Computed values

Rb2CaBrClI2 (Immm, orthorhombic); rev-vdW-DF2; effective mass of electrons 0.32 mₑ
BaGa2B2O7 (R32, rhombohedral); r2SCAN+D3(BJ); effective mass of electrons 0.56 mₑ
Ba2TeO (P4/mmm); GGA-PBEsol; bulk modulus B 40 GPa
Rb2CdF2I2 (I4/mmm, tetragonal), -1.5% biaxial strain in the (001) plane; DFT-LDA; calculated VBM–CBM gap 2.17 eV
B1 zirconium monocarbide, +1.5% biaxial strain in the (110) plane; PET-OMAD-S (machine-learned potential); E_strain 8.231 meV per atom; average in-plane stress (tensile positive) 7.021 GPa
CdTiTeO6 (P312, trigonal); r2SCAN+rVV10; ΔHf -1.97 eV atom⁻¹
LaCuTe (P4/nmm, tetragonal); GGA-PBEsol; calculated VBM–CBM gap 0.00 eV
calcium peroxide (Pna21, orthorhombic), -3% biaxial strain in the (001) plane; PET-OMat-S+D3(BJ) (machine-learned potential); atomic volume 12.1 Å³/atom
Mo2Al (Cmcm, orthorhombic); HSE; ΔHf -0.14 eV atom⁻¹
NiAs-type PtSn (P63/mmc); GGA-PBEsol; lowest optical-branch frequency at the BZ center (negative for an imaginary mode) 76.83 1/cm
Fe3Ge (Fm-3m), +3% biaxial strain in the (110) plane, other dimensions held; DFT-LDA; calculated VBM–CBM gap 0.00 eV
SrSnF6 (R-3m, rhombohedral); r2SCAN+rVV10; atomic volume 13.5 Å³/atom
Zn6Se5Te (P3m1, trigonal); GGA-PBEsol; atomic volume 23.3 Å³/atom
yttrium orthoaluminate (R-3c, rhombohedral), +2.4% biaxial strain in the (0001) plane; GGA-PBEsol; lowest optical-branch frequency at the BZ center (negative for an imaginary mode) 58.11 1/cm
iron palladium (I41/amd, tetragonal), +1% biaxial strain in the (001) plane, other dimensions held; GGA-PBEsol; lowest optical-branch frequency at the BZ center (negative for an imaginary mode) 159.8 1/cm
MgCu2SnTe4 (I-42m, tetragonal); PET-OMat-S (machine-learned potential); G_VRH 17.05 GPa; VRH Young's modulus 45.11 GPa; c11 55.52 GPa; c12 36.36 GPa; c13 35.36 GPa; c33 57.74 GPa
Sc4BiAs2Te (Cmmm); r²SCAN; ΔHf -1.28 eV atom⁻¹
Ga2AlP2As (Cm, monoclinic), +1.6% uniaxial strain along [100]; r²SCAN (remark: without LO-TO splitting); ω_max(Γ) 431 1/cm
Ge3S3SeTe2 (P31m), on the lattice of Hf3S3SeTe2; HSE06+D3(BJ) (remark: doubtful); calculated VBM–CBM gap 0.21 eV
SnPbTe2 (R-3m); rSCAN (remark: doubtful: it includes the strain energy of another functional's geometry); ΔHf -0.38 eV atom⁻¹
MgZn5O6 (P31m, trigonal); GGA-PBEsol (remark: doubtful); mean electronic dielectric constant ε∞ 4.581; mean phonon thermal conductivity κph at a temperature of 300 K 27.18 W/mK; lattice thermal conductivity κ⊥ (normal to c) at 300 K 26.10 W/mK; c-axis phonon thermal conductivity κph at T = 300 K 29.35 W/mK; lattice thermal conductivity (κxx + κyy + κzz)/3 at 300 K with one isotope per element 29.34 W/mK; n∞ (orientational average) 2.140
YNiAg (Cmcm, orthorhombic); HSE; atomic volume 19.0 Å³/atom
Cs5F4Br (C2/m, monoclinic); GGA-PBEsol (remark: without LO-TO splitting); ω_max(Γ) 198 1/cm
Zr3TaSi4Te4 (I4mm, tetragonal); rVV10 (remark: doubtful); mixing energy relative to TaSiTe and ZrSiTe in the P4/nmm structure 5.283 meV per atom
SrMg2BiSb (Cmcm, orthorhombic); GGA-PBEsol (remark: doubtful: the gap is so narrow that the bands may be crossed or inverted); calculated VBM–CBM gap 0.03 eV
MgZnO2 (Cm, monoclinic); r²SCAN; calculated VBM–CBM gap 2.43 eV [experiment: MgZnO2 (alloy, P63mc): band gap 4.5 eV (film)]
Ta2TiWSi4 (Pmm2); r2SCAN+SOC; atomic volume 15.3 Å³/atom
aluminium arsenate (Fd-3m, cubic); GGA-PBEsol; bulk modulus B 206 GPa [experiment: AlAsO4 (low-quartz type, P3121): bulk modulus 36 GPa (single crystal, single-crystal X-ray diffraction in diamond-anvil cell)]
Pt5GaP (P4/mmm, tetragonal); r²SCAN (remark: without LO-TO splitting); ω_max(Γ) 351 1/cm
CsCl-type cobalt monosilicide, -2.25% biaxial strain in the (001) plane; DFT-LDA; lowest optical-branch frequency at the BZ center (negative for an imaginary mode) 272.4 1/cm
Nb2Pd (C2/m, monoclinic); optB88-vdW; density of states within about 0.4 eV of the Fermi energy 0.766 states/eV per atom
Sc2InAlN4 (Pm, monoclinic), +1% biaxial strain in the (010) plane; MN15; calculated VBM–CBM gap 4.46 eV